DFT results

| Formula | Symmetry | Case | lab value | Functional | Volume per atom [Å^3/atom] |
|---|---|---|---|---|---|
| MgCdZnTe$_3$ | P3m1 | - | - | DFT (PBE) | 33.4 |
| ordered Rb$_{0.5}$K$_{0.5}$NbO$_3$ | P4/mmm | -0.8% [001] uniaxial strain | - | r2SCAN meta-GGA | 12.9 |
| ordered RuGe$_{0.5}$Si$_{0.5}$ | P2$_1$ | -2.25% [010] uniaxial strain | - | PET-OMAD-S (machine-learned potential) | 13.4 |
| MgCu$_3$O$_4$ | P3m1 | - | - | DFT-LDA | 10.9 |
| Ga2B2AsSb3 | Pm | - | - | DFT (PBEsol) | 21.8 |
| CuAu-ordered In$_{0.5}$Ga$_{0.5}$Sb | - | - | - | MS2 | 31.3 |
| Ag2In | P63/mmc | at 10 GPa | - | DFT (PBE) | 17.8 |
| VWO5 | I4mm | at 1.5 GPa | - | SevenNet-l3i5 (machine-learned potential) | 17.3 |
| CaLaAlO$_4$ | I4mm | - | - | DFT (PBE) | 12.4 |
| EuCdTi$_2$O$_6$ | Fm$\bar{3}$m | under an applied pressure of 12 GPa | - | PET-OMat-S (machine-learned potential) | 11.3 |
| Sr5NiV4O14 | P1 | - | - | PBE+U | 14.0 |
| AuBi3 | P4/mmm | at 3 GPa | - | DFT (PBEsol) | 28.7 |
| C | Fd$\bar{3}$m | - | volume = 5.67 Å³/atom (303 K, diffraction) | DFT-LDA | 5.6 |
| ordered Ge$_{0.9}$Si$_{0.1}$ | R3m | - | - | GFN1-xTB (tight binding) | 24.1 |
| AuAgSn$_2$In$_2$ | P$\bar{6}$m2 | - | - | DFT (PBE) | 24.1 |
| ZrSe2 | P42/nmc | - | - | AM05 | 23.3 |
| SnBiSbSe4 | R3m | -1% uniaxial strain along [0001] | - | DFT (PBEsol) | 25.8 |
| Li$_2$MnV$_3$O$_8$ | P31c | - | - | PBE+U | 10.8 |
| LiSbBr$_4$ | R$\bar{3}$m | - | - | rVV10 | 27.7 |
| PdSn$_4$ | Ccce | - | volume = 23.55 Å³/atom (diffraction) | PET-OMat-S (machine-learned potential) | 24.9 |
| ScAlN2 | P4/mmm | -1% uniaxial strain along [100] | - | DFT (PBEsol) | 9.9 |
| ordered Si$_{0.5}$Ge$_{0.5}$ | P1 | under an applied pressure of 2.5 GPa | - | GFN1-xTB (tight binding) | 20.4 |
| PbBi$_6$Te$_{10}$ | R$\bar{3}$m | - | volume = 33.75 Å³/atom (diffraction) | PBE+D3(BJ) | 33.7 |
| Pb$_2$SnTiO$_6$ | Fm$\bar{3}$m | under an applied pressure of 4.5 GPa | - | r2SCAN meta-GGA | 12.6 |